{"formula": "tetragonal LaTaO4", "sg": "P-4m2", "case": "with the lattice vectors of YTaO4", "xc": "DFT (PBEsol)", "calculated band gap Eg [eV]": 1.46}
{"formula": "CuRh2O4", "sg": "Fd-3m", "case": "-1.5% uniaxial strain along [110]", "xc": "DFT (PBEsol)", "calculated band gap Eg [eV]": 0.00}
{"formula": "GeBi2Se2Te2", "case": "nanosheet", "xc": "hybrid DFT (HSE06)", "calculated band gap Eg [eV]": 0.81}
{"formula": "monoclinic ZnSnF6", "sg": "Pm", "case": "(100)-plane biaxial strain: +2%, cell clamped out of plane", "xc": "revPBE+D3", "calculated band gap Eg [eV]": 1.51}
{"formula": "tetragonal CdInGaSe4", "sg": "I-4", "case": "biaxially strained by -4.5% in the (110) plane", "xc": "HSE06@PBE", "calculated band gap Eg [eV]": 1.72}
{"formula": "hexagonal delafossite CuScO2", "xc": "hybrid DFT (HSE06)", "calculated band gap Eg [eV]": 3.68, "observed": "CuScO2 (phase not stated): optical gap = 3.3 eV"}
{"formula": "tetragonal GePb3", "sg": "P-4m2", "xc": "AM05", "calculated band gap Eg [eV]": 0.00}
{"formula": "orthorhombic BiSeCl", "sg": "Pnma", "xc": "BLYP", "calculated band gap Eg [eV]": 1.56}
{"formula": "SnSiO4", "sg": "C2", "xc": "HSE06@PBE", "calculated band gap Eg [eV]": 4.82}
{"formula": "trigonal SiC", "sg": "P3m1", "xc": "PBE0", "calculated band gap Eg [eV]": 3.43, "observed": "SiC (4H, P63mc): band gap = 3.26 eV (below 5 K)"}
{"formula": "hexagonal ZnTe", "sg": "P63mc", "case": "P63mc configuration 1 prior to optimization", "xc": "GLLB-SC", "calculated band gap Eg [eV]": 2.10, "observed": "ZnTe (zinc blende, F-43m): band gap = 2.25 eV"}
{"formula": "orthorhombic Cd3MnTe4", "sg": "Pmm2", "case": "biaxially strained by +3% in the (001) plane", "xc": "DFT (r2SCAN)", "calculated band gap Eg [eV]": 1.27}
{"formula": "monoclinic ordered MoSe0.75Te1.25", "sg": "Pm", "xc": "r2SCAN+D3(BJ)", "calculated band gap Eg [eV]": 0.00}
{"formula": "trigonal TaNbCN", "sg": "P3m1", "case": "uniaxial [0001] strain of +2.4%", "xc": "PW91", "calculated band gap Eg [eV]": 0.00}
{"formula": "cubic ordered Na0.25Li1.75O", "sg": "P-43m", "case": "[110]–[001] shear strain: +4.5%", "xc": "HSE06@PBE", "calculated band gap Eg [eV]": 6.01}
{"formula": "LaYSc2O6", "sg": "P3m1", "xc": "GW (G0W0 from PBE)", "calculated band gap Eg [eV]": 5.26}
{"formula": "TiO2-II", "xc": "r2SCANh", "calculated band gap Eg [eV]": 3.83, "observed": "TiO2 (Pbcn): band gap = 3.18 eV (powder, nanostructure, valence-loss EELS and UV-VIS diffuse reflectance)"}
{"formula": "hcp Mg", "case": "(0001)-plane biaxial strain: +2%, cell clamped out of plane", "xc": "RPBE", "calculated band gap Eg [eV]": 0.00, "observed": "unstrained Mg (hex, P63/mmc): band gap = 0 eV (a metal, no gap)"}
{"formula": "zincite (ZnO)", "case": "uniaxial [1-100] strain of -0.8%", "xc": "HSE06@PBE", "calculated band gap Eg [eV]": 2.45, "observed": "unstrained ZnO (wurtzite, P63mc): band gap = 3.37 eV"}
{"formula": "tetragonal H2S", "sg": "P42nm", "xc": "PBE0@PBE", "calculated band gap Eg [eV]": 6.54}
{"formula": "rhombohedral YInGa2O6", "sg": "R3", "case": "biaxially strained by +1% in the (10-10) plane", "xc": "HSE06@PBE", "calculated band gap Eg [eV]": 3.56}
{"formula": "RuCoAl2", "sg": "P4/mmm", "case": "at 9 GPa", "xc": "DFT (r2SCAN)", "calculated band gap Eg [eV]": 0.00}
{"formula": "cubic AlAs", "xc": "PBE+D3(BJ)", "calculated band gap Eg [eV]": 1.53, "observed": "band gap = 2.2 eV (zinc blende, 300 K)"}
{"formula": "hexagonal Co2Si", "sg": "P63/mmc", "xc": "AM05", "calculated band gap Eg [eV]": 0.00, "observed": "Co2Si (Pnma): band gap = 0 eV (metallic, no gap)"}
{"formula": "TiSnS4", "case": "nanosheet, biaxial strain ε∥ = +4.8%", "xc": "HSEsol", "calculated band gap Eg [eV]": 0.84}
{"formula": "trigonal ordered Mg0.5Zn0.5S0.5Se0.5", "sg": "P3m1", "case": "(0001)-plane biaxial strain: +3%, cell clamped out of plane", "xc": "DFT (r2SCAN)", "calculated band gap Eg [eV]": 2.15}
{"formula": "trigonal ScCu2InO4", "sg": "P-3m1", "xc": "hybrid DFT (HSE06)", "calculated band gap Eg [eV]": 2.12}
{"formula": "ZnTiO3", "sg": "R-3", "case": "on the lattice of CdTiO3", "xc": "DFT (PBE)", "calculated band gap Eg [eV]": 3.01, "observed": "unstrained ZnTiO3 (R-3): band gap = 3.1 eV"}
{"formula": "GaIn5N6", "sg": "P-6m2", "xc": "DFT (r2SCAN)", "remark": "doubtful: the gap is so narrow that the bands may be crossed or inverted", "calculated band gap Eg [eV]": 0.09}
{"formula": "monoclinic Nb2CrSe4", "sg": "C2/m", "case": "uniaxial [100] strain of +1%", "xc": "DFT (PBEsol)", "remark": "doubtful", "calculated band gap Eg [eV]": 0.00}
{"formula": "trigonal ordered HfS0.5Se0.75Te0.75", "sg": "P3m1", "case": "uniaxial [1-100] strain of -2%", "xc": "PBE+D3(BJ)", "calculated band gap Eg [eV]": 0.00}
{"formula": "monoclinic As2S3", "sg": "C2/m", "case": "with the lattice vectors of As2Se3", "xc": "optB88-vdW", "calculated band gap Eg [eV]": 0.67, "observed": "unstrained As2S3 (amorphous): optical gap = 2.41 eV (295 K, Tauc plot)"}